crystal & symmetry & case & expt. & method & result \\
\hline
Cd2SiO4 & P-3m1 & - & - & DFT (PBEsol) & lowest zone-centre optic mode frequency (negative when imaginary) 24.05 cm-1 \\
CsYLuF7 & Amm2 & - & - & DFT (PBEsol) & lowest zone-centre optic mode frequency (negative when imaginary) 49.79 cm-1; ε$_{∞}$ (isotropic average) 2.347; n$_{∞}$ (orientational average) 1.532 \\
GeSi10C & P3m1 & -1% biaxial strain in the (0001) plane & - & GFN1-xTB (tight binding) & lowest zone-centre optic mode frequency (negative when imaginary) 27.89 cm-1 \\
zinc-blende CdTe & F-43m & -2% biaxial strain in the (110) plane & unstrained CdTe (F-43m): thermal conductivity = 7.5 W/(m K) (300 K) & DFT (PBEsol) & lowest zone-centre optic mode frequency (negative when imaginary) 145.1 cm-1; lattice thermal conductivity (κ$_{xx}$ + κ$_{yy}$ + κ$_{zz}$)/3 at 300 K 5.729 W m-1 K-1; directionally averaged lattice thermal conductivity at 300 K without isotope scattering 5.864 W m-1 K-1 \\
rock-salt CaO & Fm-3m & -0.8% uniaxial strain along [110] & unstrained CaO (lime, Fm-3m): refractive index = 1.838 (at 589 nm); unstrained CaO (rock-salt, Fm-3m): electronic permittivity = 3.3 & r2SCAN+D3(BJ) & lowest zone-centre optic mode frequency (negative when imaginary) 288.4 cm-1; ε$_{∞}$ (isotropic average) 3.532; n$_{∞}$ (orientational average) 1.879 \\
Pb$_{4}$ZnS$_{5}$ & R$\bar{3}$m, rhombohedral & - & - & r2SCAN meta-GGA & lowest zone-centre optic mode frequency (negative when imaginary) -50.02 cm-1 \\
Bi$_{12}$SnO$_{20}$ & I23, cubic & -3.6% uniaxial strain along [111], other dimensions held & - & r2SCAN meta-GGA & lowest zone-centre optic mode frequency (negative when imaginary) 48.37 cm-1 \\
Sn$_{5}$SiAs$_{6}$ & Cm, monoclinic & - & - & r2SCAN+D3(BJ) & lowest zone-centre optic mode frequency (negative when imaginary) 45.66 cm-1 \\
MgAg2Al2 & C2/m & - & - & r2SCAN meta-GGA & lowest zone-centre optic mode frequency (negative when imaginary) 68.78 cm-1 \\
Cu4Mg2SiGeS8 & Pm & - & - & SevenNet-l3i5 (machine-learned potential) & lowest zone-centre optic mode frequency (negative when imaginary) 55.04 cm-1 \\
CsNbO$_{3}$ (caesium niobate) & R3m, rhombohedral & - & - & r2SCAN meta-GGA & lowest zone-centre optic mode frequency (negative when imaginary) 153.0 cm-1 \\
ilmenite-type MgGeO3 & R-3 & +3% biaxial strain in the (10-10) plane, other dimensions held & - & r2SCAN meta-GGA & lowest zone-centre optic mode frequency (negative when imaginary) 184.8 cm-1 \\